Computed values

| crystal | symmetry | functional | remark | result | expt. |
|---|---|---|---|---|---|
| Ga$_{2}$AlPBi$_{2}$ | Imm2 | r²SCAN | - | density of states within about 0.2 eV of the Fermi level 0.026 states/eV per atom | - |
| TiPtNiAl | F$\bar{4}$3m | optB88-vdW | - | formation energy -0.82 eV per atom | - |
| BeZnCd4Se6 | Cm | PET-OMAD-S (machine-learned potential) | without LO-TO splitting | highest zone-center phonon 452 cm⁻¹ | - |
| SiC | P42/mnm | rSCAN | - | volume 10.7 Å³ per atom | SiC (R3m): volume = 10.36 Å³/atom (diffraction) |
| FeZn$_{2}$Cu | P4/mmm | HSE | - | density of states within about 0.2 eV of the Fermi level 0.295 states/eV per atom; spin polarisation near the Fermi level -24.54 %; largest spin moment on one atom 3.201 μB | - |
| Cd$_{2}$Si$_{2}$P$_{3}$As | C2 | GGA-PBEsol | - | lowest optical phonon at the zone centre (negative if imaginary) 57.79 cm⁻¹ | - |
| Ca$_{3}$CoC$_{4}$ | C2/m | PET-OMat-S (machine-learned potential) | doubtful: it relaxed to a cell whose proportions differ from the given one's by over 8% | formation energy -0.14 eV per atom | - |
| Ti2Rh | I4/mmm | r2SCAN+D3(BJ)-ATM | - | volume 15.1 Å³ per atom | - |
| manganese(II) selenide (MnSe) | Cmc2$_{1}$ | GGA-PBEsol | - | highest zone-centre vibration of the computed cell 236.9 cm⁻¹; largest spin moment on one atom 4.025 μB | - |
| L12 VPd$_{3}$ | - | r²SCAN | doubtful | density of states within about 0.2 eV of the Fermi level 0.957 states/eV per atom; spin polarisation near the Fermi level 68.10 % | - |
| Al$_{3}$InSi$_{2}$S$_{2}$ | C2 | LDA | doubtful: it includes the strain energy of another functional's geometry | formation energy -0.35 eV per atom | - |
| NaBGeO$_{4}$ | I$\bar{4}$ | HLE17 | - | electron effective mass 0.66 electron masses | - |